crystal & space group & system & functional & result & measured \\
\hline
tetragonal germanium disulfide (GeS$_2$) & P4$_2$/nmc, no. 137 & - & r²SCAN & ion-clamped dielectric constant (r²SCAN) 5.63 & - \\
monoclinic chromium(II) fluoride (CrF$_2$) & P2$_1$/c, no. 14 & - & r2SCAN+U+rVV10 & ΔE$_f$ -2.68 eV per atom & CrF2 (monoclinic, P21/c): formation enthalpy -754 kJ/mol, or -2.6 eV/atom \\
wurtzite aluminum nitride & P6$_3$mc, no. 186 & - & diffusion Monte Carlo on cohesion (with LDA's fixed nodes) & DMC atomization energy per atom 5.81 eV per atom & cohesive energy 5.76 eV per atom (heats of formation) \\
Ag7O6 & R-3m & - & r²SCAN & volume per atom 17.9 Å3/atom & - \\
triclinic B$_6$LiTaW$_2$ & P-1, no. 2 & - & PBE & volume per atom 9.4 Å3/atom & - \\
KCuZn2S3 & P42/mmc & - & HSE06 & calculated bandgap 1.71 eV & - \\
rhombohedral AgO$_3$Os & R-3c, no. 167 & - & r²SCAN & largest atom-resolved magnetic moment 1.02 μB; volume magnetization μ$_{0M}$ 0.00 T; energy advantage of parallel spin alignment over the best alternative arrangement -180 meV per magnetic atom & - \\
rhombohedral silver thiophosphate (Ag$_3$PS$_4$) & R3, no. 146 & - & r2SCANh & calculated min. direct gap 2.65 eV; crystal density 4.67 g/cm^3; energy above the lowest-energy combination of other phases 65 meV per atom & Ag3PS4 (Pmn21): optical gap 2.43 eV (at room temperature, by diffuse reflectance) \\
trigonal Br$_9$Sb$_2$Tl$_3$ & P321, no. 150 & - & PBE & crystal density 4.72 g/cm^3; energy above the lowest-energy combination of other phases 10 meV per atom; cohesive energy 2.44 eV per atom & - \\
orthorhombic F$_7$FeNaNi & Imma, no. 74 & - & r2SCAN+U & magnetic moment per atom 0.60 μB/atom & - \\
CsCl-type MgYb & - & - & r²SCAN & calculated bandgap 0.00 eV & - \\
CdZrF6 & Fm-3m & - & r²SCAN & magnetic moment per atom 0.00 μB/atom & - \\
monoclinic In$_3$Te$_6$Tl & Cm, no. 8 & - & r²SCAN & volume per atom 42.9 Å3/atom & - \\
orthorhombic cerium scandate (CeScO$_3$) & Pnma, no. 62 & - & PBE & volume per atom 13.3 Å3/atom & - \\
tetragonal Br$_4$CaEu$_4$F$_6$ & I4/mmm, no. 139 & gap: HSE06, wavelength: 589, thickness: 500 & r2SCAN with independent particles and HSE06's gap, at 589 nm & n at 589 nm (for ħω < direct E$_g$) 1.83; Δn at 589 nm (for hν < direct E$_g$) 0.065 & - \\
hexagonal AlAuZr & P-6m2, no. 187 & - & r²SCAN & ΔE$_f$ -0.69 eV per atom & - \\
orthorhombic CuInMg$_2$Se$_4$ & Pmn2$_1$, no. 31 & - & HSE06 & calculated bandgap 1.89 eV & - \\
orthorhombic Ga$_3$Sr$_2$ & Cmcm, no. 63 & - & r²SCAN & ΔE$_f$ -0.55 eV per atom & - \\
defect chalcopyrite ZnGa2S4 & I-4 & - & r2SCAN+rVV10 & volume per atom 20.6 Å3/atom & - \\
triclinic Ca$_2$CrN$_3$ & P-1, no. 2 & - & HSE06 & calculated min. direct gap 2.14 eV & - \\
cubic HfRh & Pm-3m, no. 221 & - & r²SCAN & volume per atom 17.2 Å3/atom & volume 16.80 Å³/atom (diffraction) \\
monoclinic CuFe$_2$NaS$_4$ & Cm, no. 8 & - & r²SCAN & largest atom-resolved magnetic moment 3.36 μB; volume magnetization μ$_{0M}$ 0.00 T; energy advantage of parallel spin alignment over the best alternative arrangement -426 meV per magnetic atom & - \\
orthorhombic lithium cuprate (Li$_2$CuO$_2$) & Immm, no. 71 & - & a test of r2SCAN's magnetic order (no splitting calculated) & average altermagnetic spin splitting (HSE06) 0.000 eV & - \\
β-CoCsO$_2$ & - & transition: Néel & PBE force theorem, mean field & Néel point from molecular-field theory with force-theorem exchange constants 841 K & - \\